Computed values

Al3As4Ga2P (space group R3m, no. 160), point defect Zn_Al (site 2 of 3), 1-in-21 replacement | DFT-r2SCAN | lattice parameter a: 3.980 Å | cell length c: 48.79 Å | average distance from the dopant site to its 4 nearest neighbors: 2.442 Å | relative change in mean atomic volume: -0.085 %
MoTe8Ti2W (space group P-6m2, no. 187), point defect Cr_W, 1-in-4 replacement | rVV10 | lattice parameter a: 3.696 Å | cell length c: 27.82 Å | average distance from the dopant site to its 6 nearest neighbors: 2.727 Å | relative change in mean atomic volume: -0.162 %
NbCo3Ni3Al (space group Amm2), Sn substituting for Al, 1 in 4 | DFT-r2SCAN | lattice parameter a: 4.170 Å | unit-cell parameter b: 5.016 Å | cell length c: 9.048 Å | average distance from the dopant site to its 12 nearest neighbors: 2.617 Å | relative change in mean atomic volume: 1.652 %
PbSnS2 (space group R-3m), Ga substituting for Sn, 1 in 8 | DFT-r2SCAN | lattice parameter a: 4.143 Å | cell length c: 40.68 Å | average distance from the dopant site to its 6 nearest neighbors: 2.900 Å | relative change in mean atomic volume: -1.601 %
Cd2Pd2Sr3 (space group Immm, no. 71) | DFT-r2SCAN | lattice parameter a: 4.477 Å | unit-cell parameter b: 4.465 Å | cell length c: 20.41 Å | mass density: 5.702 g/cm3 | avg. NN distance r_NN: 2.997 Å | mean separation ⟨d⟩ between strontium and its 7 closest neighbors: 3.351 Å
K2Te3 (space group Pnma) | DFT-r2SCAN | lattice parameter a: 16.28 Å | unit-cell parameter b: 10.17 Å | cell length c: 4.691 Å [measured: a = 15.938, b = 10.097, c = 4.686 Å (diffraction, on the paper's own axes)]
Ba2BiO6Yb (space group R-3, no. 148) | DFT-r2SCAN | lattice parameter a: 6.064 Å | cell length c: 14.72 Å
Ge2Hf3 (space group P4/mbm, no. 127), point defect Co_Hf (6-fold site), 8.33% Co substitution | DFT-r2SCAN | lattice parameter a: 7.134 Å | cell length c: 3.592 Å | average distance from the dopant site to its 6 nearest neighbors: 2.600 Å | relative change in mean atomic volume: -2.511 %
AsNaSr (space group F-43m, no. 216) | DFT-HSE06 | lattice parameter a: 7.205 Å | mass density: 3.295 g/cm3 | avg. NN distance r_NN: 3.120 Å | minimum nearest-neighbour distance: 3.120 Å
LiLa2FeO6 (space group R-3), W substituting for Fe, 1 in 4 | DFT-r2SCAN (remark: not the ground state) | lattice parameter a: 5.483 Å | cell length c: 13.24 Å | average distance from the dopant site to its 6 nearest neighbors: 1.910 Å | relative change in mean atomic volume: 2.497 %
Al4As4In3Sb3 (space group Cm, no. 8), point defect Mg_Al (site 4 of 4), 1-in-12 replacement | DFT-r2SCAN | lattice parameter a: 7.411 Å | unit-cell parameter b: 4.279 Å | cell length c: 24.91 Å | average distance from the dopant site to its 4 nearest neighbors: 2.740 Å | relative change in mean atomic volume: 0.444 %
Sc12ZnIn3 (space group P4/mmm), Sn substituting for In (site 2 of 2), 1 in 6 | DFT-r2SCAN | lattice parameter a: 4.495 Å | cell length c: 17.92 Å | average distance from the dopant site to its 12 nearest neighbors: 3.191 Å | relative change in mean atomic volume: -0.160 %